DFT results

According to MVS, Sb2S2Se [I41md] has a computed smallest valence-to-conduction band gap at the same k-point of 2.182 eV. When Sb2S2Se (alloy, Pnma) is measured, the band gap is 1.42 eV (film, optical transmission). At the DFT-r2SCAN level, As$_{2}$BiCa$_{4}$Mg$_{2}$Sb [Cm] (ε = +1% along [001], all other strain components zero) shows a computed smallest valence-to-conduction band gap at the same k-point of 1.360 eV. According to HSE06+D3, C$_{14}$H$_{12}$Cl$_{6}$Si$_{2}$ [P-1] has a computed smallest valence-to-conduction band gap at the same k-point of 5.247 eV. According to HSE12s, BeHgSi2As4 [I-4] has a computed smallest valence-to-conduction band gap at the same k-point of 1.879 eV and a hole effective mass m$_{h}$* harmonically averaged over directions of 0.204 m₀.